Simulation summary

triclinic CdMg2S2Se4Zn3 [P1], ε_biax = -1.5% in the (100) plane by DFT-HSE06 → calculated direct band gap 2.851 eV, energy relative to the unstrained structure 3.707 meV per atom, average of the two in-plane principal stresses (tension taken as positive) -1.680 GPa
tetragonal Br5ClHfRb2 [I4mm] by MS1 → E_f -1.85 eV atom⁻¹
Pt2IrZn [Cmmm] by DFT-HSE06 → transverse elastic wave velocity in the polycrystal 2.513 km s⁻¹, θD from elastic constants 343.6 K
tetragonal GaPdRhZn [P4mm] by BEEF-vdW → DOS near EF (about ±0.2 eV) 0.374 states/eV per atom, Fermi velocity averaged over the Fermi surface 5.360 10⁵ m/s, free-carrier plasma energy averaged over all directions 5.094 eV, ωp (basal plane) 5.390 eV, bulk resistivity × MFP, directional mean 13.78 10⁻¹⁶ Ω m², in-plane ρλ product 11.92 10⁻¹⁶ Ω m²
rhombohedral LaMgNi2 [R-3m], at the lattice parameters of LaNi2In by DFT-r2SCAN → DOS near EF (about ±0.2 eV) 0.612 states/eV per atom, Fermi velocity averaged over the Fermi surface 3.574 10⁵ m/s, free-carrier plasma energy averaged over all directions 3.690 eV, ωp (basal plane) 4.166 eV, bulk resistivity × MFP, directional mean 16.12 10⁻¹⁶ Ω m², in-plane ρλ product 13.25 10⁻¹⁶ Ω m²
rhombohedral AlAsPSc [R3m], ε_biax = -1% in the (11-20) plane by B1WC → calculated direct band gap 2.300 eV
trigonal SSeW [P-3m1], ε_biax = -2.4% in the (0001) plane by r2SCAN+rVV10 → calculated direct band gap 2.131 eV; vs experiment: SSeW (alloy, P63/mmc): optical gap 1.77 eV (1 layer, micro-photoluminescence peak)
cubic AlH6Rb3 [Fm-3m] by PET-OMat-S (machine-learned potential) (remark: without LO-TO splitting) → maximum zone-center phonon frequency (no LO-TO splitting) 1513 cm^-1
tetragonal CoNi2 [I4/mmm], ε_biax = +1% in the (001) plane by optB88-vdW → net magnetization 0.97 Bohr magnetons per atom
rock-salt SSr [Fm-3m], +0.8% uniaxial strain parallel to [111] by AM05 → energy relative to the unstrained structure 0.372 meV per atom, axial stress under uniaxial loading (tensile positive) 0.550 GPa
monoclinic BeCd2MgS2Se2 [Pm] by r2SCAN+D3(BJ) → harmonic average of the effective mass of holes over crystal directions 0.512 m0
trigonal Al3InNP3 [P3m1] by GFN1-xTB (tight binding) → softest optical mode frequency at q = 0 (negative if unstable) 41.94 cm^-1
HfTaNbIr [F-43m] by DFT-PBEsol → V/N 16.9 Å³/atom
Al2Ga3N3O3 [Pmm2] by DFT-r2SCAN (remark: doubtful) → harmonic average of the effective mass of holes over crystal directions 2.334 m0
monoclinic BeCdGeO2S2 [C2] by DFT-PBEsol → static εr 12.0
trigonal CGeSi [P3m1], at a pressure of 3 GPa by DFT-PBEsol → out-of-plane (c-axis) ρλ product 18.21 10⁻¹⁶ Ω m²
orthorhombic Au5Nb [Cmmm] by DFT-PBEsol → GH 33.06 GPa, polycrystalline Young's modulus (Hill) 93.44 GPa, VRH Poisson's ratio 0.413, polycrystalline longitudinal elastic wave velocity vl 3.583 km s⁻¹, transverse elastic wave velocity in the polycrystal 1.378 km s⁻¹, θD from elastic constants 180.5 K
tetragonal ordered Mg0.5Hg0.5Te [I-42d], at a pressure of 1 GPa by DFT-HSE06 (remark: without LO-TO splitting) → maximum zone-center phonon frequency (no LO-TO splitting) 264 cm^-1
MgZnGeS4 [I-4] by DFT-r2SCAN → softest optical mode frequency at q = 0 (negative if unstable) 108.3 cm^-1, average ε∞ 5.032, isotropically averaged refractive index n(λ → ∞) 2.243, birefringence Δn (ne − no) 0.079
orthorhombic Bi2O6Te [Ccce], at the lattice parameters of Bi2SeO6 by DFT-PBEsol (remark: doubtful) → average ε∞ 6.305, isotropically averaged refractive index n(λ → ∞) 2.511
orthorhombic BaMgO6Pt2 [Amm2] by DFT (LDA) (remark: doubtful: it includes the strain energy of another functional's geometry) → E_f -1.75 eV atom⁻¹
tetragonal CuIr2Zr [P4/mmm] by DFT-PBEsol → softest optical mode frequency at q = 0 (negative if unstable) 123.4 cm^-1, phonon contribution to the basal-plane electrical resistivity at room temperature 16.66 micro-ohm cm, phonon-limited resistivity along the c axis at room temperature 32.15 micro-ohm cm, λe-ph 0.327, electron mean free path at room temperature 7.311 nm
high-temperature tetragonal NbO5P, ε_biax = +0.8% in the (100) plane by DFT-PBEsol → softest optical mode frequency at q = 0 (negative if unstable) 52.83 cm^-1
hexagonal AgCuGe2La2 [P-6m2] by DFT-r2SCAN → crystallographic density Dx 7.100 g/cm³, mean NN distance 2.790 Å, cell parameter a 4.434 Å, length of lattice vector c 8.165 Å, mean Cu-site bond distance (CN = 3) 2.560 Å
trigonal AgF6GaSn [P3], ε_biax = -1.5% in the (0001) plane by RS-DDH → calculated direct band gap 6.573 eV
tetragonal AlHfZr2 [P4/mmm] by DFT-HSE06 → softest optical mode frequency at q = 0 (negative if unstable) 143.7 cm^-1
cubic Cs2NaAlF6 [Fm-3m], -2% biaxial strain in the (001) plane by DFT-PBEsol → calculated bandgap energy 7.06 eV
trigonal C6Si4TaTi [P3m1], ε_biax = -1.2% in the (10-10) plane by DFT-r2SCAN → V/N 11.2 Å³/atom
monoclinic Ba2BiLaO6 [C2/m], -3% uniaxial strain parallel to [010] by DFT-r2SCAN → calculated bandgap energy 2.62 eV; vs experiment: unstrained Ba2BiLaO6 (monoclinic double perovskite, C2/m): optical gap 1.77 eV (powder, diffuse reflectance)
hexagonal InIrNb [P-62m] by DFT (LDA) (remark: doubtful: it includes the strain energy of another functional's geometry) → E_f -0.30 eV atom⁻¹
Ti3Zn2In [Cmmm] by DFT-HSE06 → net magnetization 0.59 Bohr magnetons per atom
orthorhombic Br5FrK4 [Immm] by mBEEF → E_f -2.04 eV atom⁻¹